At the vdW-DF3-opt2 level, CsTlHfF6 (space group P312) shows an average volume per atom of 22.7 Å^3/atom.

At the GGA-PBEsol level, CuF3 (space group R-3c) shows an average volume per atom of 12.0 Å^3/atom.

According to r²SCAN+SOC, RbNaCdF6 (space group P312) has an average volume per atom of 19.0 Å^3/atom.

According to HSE, MgCdSSe (space group R3m) (under biaxial strain of -2.25% in the (0001) plane) has an average volume per atom of 25.1 Å^3/atom.

At the MACE-MPA-0 (machine-learned potential) level, Ni7Au (space group Fm-3m) shows an average volume per atom of 11.8 Å^3/atom.

According to HSE, Nb10SnPb (space group C2/m) (uniaxially strained by -0.75% along [100]) has an average volume per atom of 18.4 Å^3/atom.

When ZnTe (F-43m) at ambient pressure is measured, the volume is 28.08 Å³/atom (diffraction). At the r²SCAN level, ZnTe (space group P6_3mc) (P = 4 GPa) shows an average volume per atom of 26.7 Å^3/atom.

According to DFT-LDA, Mn3Rh (space group Pm-3m) (remark: doubtful: a missing or small moment may come from starting with too little spin, or none) has an average volume per atom of 10.9 Å^3/atom.

At the r²SCAN level, MgAg2GeTe4 (space group I-42m) shows an average volume per atom of 32.0 Å^3/atom.

As measured, SrSnO3 (Pnma) at ambient pressure has a volume of 13.13 Å³/atom (diffraction). At the HSE level, SrSnO3 (space group Pm-3m) (P = 10 GPa) shows an average volume per atom of 12.7 Å^3/atom.

According to rigid-ion Morse (force field), MgCaO2 (space group R-3m) (under biaxial strain of -1.6% in the (0001) plane) has an average volume per atom of 11.3 Å^3/atom.

At the r²SCAN level, Al3PSb2 (space group I-4m2) (P = 1.5 GPa) shows an average volume per atom of 25.7 Å^3/atom.

At the r²SCAN level, TiIrAl2 (space group Cmmm) shows an average volume per atom of 14.9 Å^3/atom.

According to HSE, Mg3Ni4Pd2Sb3 (space group Imm2) has an average volume per atom of 15.2 Å^3/atom.

At the GGA-PBEsol level, Al2B5N6P (space group R3m) (under biaxial strain of +3% in the (0001) plane) shows an average volume per atom of 8.4 Å^3/atom.

According to PET-OMAD-S (machine-learned potential), RbKAuAs (space group P21/m) has an average volume per atom of 30.2 Å^3/atom.

According to HSE, Al5AsSb4 (space group Cm) has an average volume per atom of 28.0 Å^3/atom.

When CdF2 (Fm-3m) is measured, the volume is 13.03 Å³/atom (diffraction). According to GGA-PBEsol, fluorite CdF2 has an average volume per atom of 13.1 Å^3/atom.

At the r²SCAN level, K3HCl2 (space group P-3m1) shows an average volume per atom of 28.6 Å^3/atom.

According to HSE, SnHf2SiO8 (space group C2/m) has an average volume per atom of 11.1 Å^3/atom.

According to r²SCAN, SrCaIn4O8 (space group F-43m) has an average volume per atom of 14.7 Å^3/atom.

According to r²SCAN, Cd3MgSe2Te2 (space group P3m1) has an average volume per atom of 31.6 Å^3/atom.

Experiment gives BaZrO3 (Pm-3m) a volume of 14.73 Å³/atom (diffraction). According to r²SCAN0, cubic perovskite BaZrO3 has an average volume per atom of 14.7 Å^3/atom.

At the GGA-PBEsol level, wurtzite-kesterite Ag2ZnSiS4 (uniaxially strained by -1% along [001]) shows an average volume per atom of 20.1 Å^3/atom.